First-principles data

## TaV2Ru3Co3Pt3 (P-1)
r²SCAN+rVV10 results
formation energy from the elements: -0.30 eV atom⁻¹

## Al4NP2Bi (Pmm2)
r2SCAN results
electronic DOS in a window of about ±0.2 eV centered on the Fermi energy: 0.246 states/eV per atom

## CrAu4 (I4/m)
LDA results
remark: not the ground state
electronic DOS in a window of about ±0.2 eV centered on the Fermi energy: 0.583 states/eV per atom
spin polarisation of the electronic states near the Fermi level: 38.42 %
maximum spin magnetic moment on a single atom: 3.398 μ_B
experiment: ordered moment = 3.2 μB (Au4X structure, for Cr, literature magnetic measurement)

## CoIrSb2Te2 (P21)
SevenNet-0 (machine-learned potential) results
cell volume per atom: 21.9 Å³ per atom

## Na2K2SeTe (P4mm)
SCAN results
remark: doubtful
mh* (harmonic average over directions): 0.860 m0

## YAcRb2S4 (P2/m), on the lattice of Rb2AcYSe4
PBEsol results
remark: without LO-TO splitting
highest optical phonon frequency at Γ: 239 cm⁻¹

## ScInAlN3 (P3m1), -0.75% uniaxial strain along [1-100]
PBEsol results
energy difference ΔE with respect to the unstrained lattice: 0.690 meV/atom
uniaxial tensile stress (negative in compression): -2.573 GPa

## ordered ZnS0.25Te0.75 (Cm)
WC results
calculated minimum vertical band gap: 0.686 eV

## ilmenite-type NbLiO3
LDA results
remark: doubtful: it includes the strain energy of another functional's geometry
energy per atom referenced to the P4mm structure: -54.90 meV/atom

## LaAu4Pd (F-43m)
r2SCAN results
formation energy from the elements: -0.55 eV atom⁻¹

## Zr3Mg (Pmm2)
PET-OMat-S (machine-learned potential) results
softest optical mode frequency at q = 0 (negative if unstable): 65.73 cm⁻¹

## CuLuO2 (P63/mmc)
HSE06 results
calculated minimum vertical band gap: 4.138 eV

## Pt5Ti (Cmmm)
EAM (force field) results
polycrystalline shear modulus in the Voigt-Reuss-Hill approximation: 52.12 GPa
isotropic Young's modulus in the Voigt–Reuss–Hill (VRH) scheme: 145.8 GPa
ν (Hill average): 0.399
isotropic aggregate VP: 4.096 km/s
polycrystalline transverse sound velocity: 1.680 km/s
Debye temperature derived from elastic moduli: 227.8 K

## SrO2 (Cmcm), +0.75% uniaxial strain along [001]
TM results
remark: doubtful: it relaxed to a cell whose proportions differ from the given one's by over 8%
energy difference ΔE with respect to the unstrained lattice: 0.359 meV/atom
uniaxial tensile stress (negative in compression): 1.226 GPa

## InGaBAlP4 (Pm)
PBEsol results
calculated electronic band gap: 0.49 eV

## In2CuAsTe2 (I-4m2)
r2SCAN results
softest optical mode frequency at q = 0 (negative if unstable): 44.03 cm⁻¹
directionally averaged lattice thermal conductivity κL at room temperature: 8.785 W/(m·K)
κ_lat ⊥ c at room temperature: 9.792 W/(m·K)
lattice thermal conductivity (κxx + κyy + κzz)/3 at room temperature with one isotope per element: 8.887 W/(m·K)